DFT results

| formula | space group | case | theory | remark | result | measured |
|---|---|---|---|---|---|---|
| Cs2InBiCl6 | P4/mmm | - | MACE-MPA-0 (machine-learned potential) | - | elastic modulus C44 2.51 GPa; Poisson's ratio (Hill) 0.347; longitudinal wave speed c_L in a polycrystal 2.799 km s⁻¹; transverse sound velocity v_t of the polycrystalline aggregate 1.353 km s⁻¹; elastic Debye temperature θ_D 136.3 K | - |
| cubic perovskite caesium germanium chloride | - | - | GGA-PBEsol | - | elastic modulus C44 12.39 GPa; Poisson's ratio (Hill) 0.271; longitudinal wave speed c_L in a polycrystal 3.846 km s⁻¹; transverse sound velocity v_t of the polycrystalline aggregate 2.156 km s⁻¹; elastic Debye temperature θ_D 234.8 K | - |
| AlWN2 | P-3m1 | - | PET-OMat-S (machine-learned potential) | - | elastic modulus C44 201.7 GPa; Poisson's ratio (Hill) 0.236; longitudinal wave speed c_L in a polycrystal 7.368 km s⁻¹; transverse sound velocity v_t of the polycrystalline aggregate 4.334 km s⁻¹; elastic Debye temperature θ_D 678.2 K | - |
| wurtzite indium(III) nitride | - | - | PBE+D3(BJ) | doubtful | elastic modulus C44 44.31 GPa; Poisson's ratio (Hill) 0.327; Vickers hardness H_V from an empirical formula 7.578 GPa; longitudinal wave speed c_L in a polycrystal 5.366 km s⁻¹; transverse sound velocity v_t of the polycrystalline aggregate 2.721 km s⁻¹; elastic Debye temperature θ_D 362.0 K | Vickers hardness 11.2 GPa, Debye temperature 660 K (298 K); InN (P63mc): C44 55 GPa (film, grazing-incidence inelastic x-ray scattering) |
| CuZn | Pm-3m | on the lattice of AuZn | WC | - | elastic modulus C44 37.09 GPa; Poisson's ratio (Hill) 0.326 | unstrained CuZn (Pm-3m): Poisson's ratio 0.356 (298 K, adiabatic, Hill average of single-crystal elastic constants, ultrasonic); unstrained CuZn (bcc, Pm-3m): C44 82.4 GPa (single crystal, ordered) |
| TiSiC2 | P6_3mc | - | PET-OMat-S+D3(BJ) (machine-learned potential) | - | elastic modulus C44 38.69 GPa; Poisson's ratio (Hill) 0.321; longitudinal wave speed c_L in a polycrystal 8.870 km s⁻¹; transverse sound velocity v_t of the polycrystalline aggregate 4.554 km s⁻¹; elastic Debye temperature θ_D 670.2 K | - |
| L10 FeNi | - | - | PET-OMat-S (machine-learned potential) | - | elastic modulus C44 121.6 GPa; Poisson's ratio (Hill) 0.287; longitudinal wave speed c_L in a polycrystal 5.793 km s⁻¹; transverse sound velocity v_t of the polycrystalline aggregate 3.165 km s⁻¹; elastic Debye temperature θ_D 469.8 K | FeNi (alloy, Fm-3m): Debye temperature 419 K (from elastic constants, from low-temperature single-crystal elastic constants) |
| Al3NPAs | P3m1 | - | SevenNet-l3i5 (machine-learned potential) | - | elastic modulus C44 27.79 GPa; Poisson's ratio (Hill) 0.347; longitudinal wave speed c_L in a polycrystal 6.165 km s⁻¹; transverse sound velocity v_t of the polycrystalline aggregate 2.983 km s⁻¹; elastic Debye temperature θ_D 381.3 K | - |
| Cu3Au-type Ir3Zr | - | - | r²SCAN | - | elastic modulus C44 212.8 GPa; Poisson's ratio (Hill) 0.262; longitudinal wave speed c_L in a polycrystal 5.344 km s⁻¹; transverse sound velocity v_t of the polycrystalline aggregate 3.034 km s⁻¹; elastic Debye temperature θ_D 402.6 K | - |
| Zn2ScTe3F | P-6m2 | - | PET-MAD-S 1.6 (machine-learned potential) | - | elastic modulus C44 9.11 GPa; Poisson's ratio (Hill) 0.391; longitudinal wave speed c_L in a polycrystal 3.747 km s⁻¹; transverse sound velocity v_t of the polycrystalline aggregate 1.583 km s⁻¹; elastic Debye temperature θ_D 191.9 K | - |
| In2GaAlSb4 | R3m | - | PET-MAD-S 1.6 (machine-learned potential) | - | elastic modulus C44 20.90 GPa; Poisson's ratio (Hill) 0.282; Vickers hardness H_V from an empirical formula 3.476 GPa; longitudinal wave speed c_L in a polycrystal 3.794 km s⁻¹; transverse sound velocity v_t of the polycrystalline aggregate 2.091 km s⁻¹; elastic Debye temperature θ_D 218.4 K | - |
| fcc platinum | - | - | LDA | - | elastic modulus C44 84.45 GPa; Poisson's ratio (Hill) 0.393; longitudinal wave speed c_L in a polycrystal 4.294 km s⁻¹; transverse sound velocity v_t of the polycrystalline aggregate 1.806 km s⁻¹; elastic Debye temperature θ_D 247.4 K | C44 76 GPa (fcc), Poisson's ratio 0.39 (298 K), longitudinal speed of sound 3.96 km/s (298 K), transverse speed of sound 1730 m/s (293 K), Debye temperature 230 K (moderate-temperature value) |
| K2ClBr | P4/mmm | on the lattice of Tl2ClBr | MACE-MPA-0 (machine-learned potential) | - | elastic modulus C44 0.69 GPa; Poisson's ratio (Hill) 0.323 | - |
| rock-salt TiN | Fm-3m | - | LDA | - | elastic modulus C44 178.2 GPa; Poisson's ratio (Hill) 0.233; longitudinal wave speed c_L in a polycrystal 10.37 km s⁻¹; transverse sound velocity v_t of the polycrystalline aggregate 6.120 km s⁻¹; elastic Debye temperature θ_D 967.8 K | C44 163 GPa (cubic), Poisson's ratio 0.25, longitudinal speed of sound 9.4 km/s (Brillouin scattering), transverse speed of sound 5.72 km/s (Brillouin scattering), Debye temperature 636 K (rock-salt (B1)) |
| AuCuV2S4 | P-6m2 | - | PET-OMat-S (machine-learned potential) | - | elastic modulus C44 22.11 GPa | - |
| Ta3HfC2O2 | P3m1 | - | MACE-MPA-0 (machine-learned potential) | - | elastic modulus C44 47.11 GPa | - |
| InGaSb2 | P3m1 | - | GGA-PBEsol | doubtful | elastic modulus C44 19.98 GPa; Poisson's ratio (Hill) 0.292; Vickers hardness H_V from an empirical formula 3.439 GPa; longitudinal wave speed c_L in a polycrystal 3.700 km s⁻¹; transverse sound velocity v_t of the polycrystalline aggregate 2.005 km s⁻¹; elastic Debye temperature θ_D 211.2 K | - |
| NbTaTiC3 | P3m1 | - | MACE-MPA-0 (machine-learned potential) | - | elastic modulus C44 230.6 GPa; Poisson's ratio (Hill) 0.236; longitudinal wave speed c_L in a polycrystal 8.069 km s⁻¹; transverse sound velocity v_t of the polycrystalline aggregate 4.741 km s⁻¹; elastic Debye temperature θ_D 705.2 K | - |
| Al3Ga3P5As | P3m1 | - | MACE-MPA-0 (machine-learned potential) | - | elastic modulus C44 35.76 GPa | - |
| Hf2PbBaO6 | P4/mmm | - | SevenNet-l3i5 (machine-learned potential) | - | elastic modulus C44 73.06 GPa; Poisson's ratio (Hill) 0.269; longitudinal wave speed c_L in a polycrystal 5.522 km s⁻¹; transverse sound velocity v_t of the polycrystalline aggregate 3.102 km s⁻¹; elastic Debye temperature θ_D 420.4 K | - |
| InNi4Mn2Sb | R-3m | - | PET-OMat-S (machine-learned potential) | - | elastic modulus C44 28.05 GPa | - |
| 2H-carborundum | - | hexagonal wurtzite as starting point | PET-OMAD-S (machine-learned potential) | - | elastic modulus C44 155.6 GPa; relative energy E_rel (reference: P63mc structure) 3.81 meV atom⁻¹ | - |
| Zr2TaC2N | P3m1 | - | PET-OMAD-S (machine-learned potential) | - | elastic modulus C44 179.9 GPa; Poisson's ratio (Hill) 0.243; longitudinal wave speed c_L in a polycrystal 6.884 km s⁻¹; transverse sound velocity v_t of the polycrystalline aggregate 4.013 km s⁻¹; elastic Debye temperature θ_D 581.7 K | - |
| GaInMg2O5 | P6_3/mmc | - | SevenNet-l3i5 (machine-learned potential) | - | elastic modulus C44 49.96 GPa; Poisson's ratio (Hill) 0.331; longitudinal wave speed c_L in a polycrystal 6.505 km s⁻¹; transverse sound velocity v_t of the polycrystalline aggregate 3.267 km s⁻¹; elastic Debye temperature θ_D 474.4 K | - |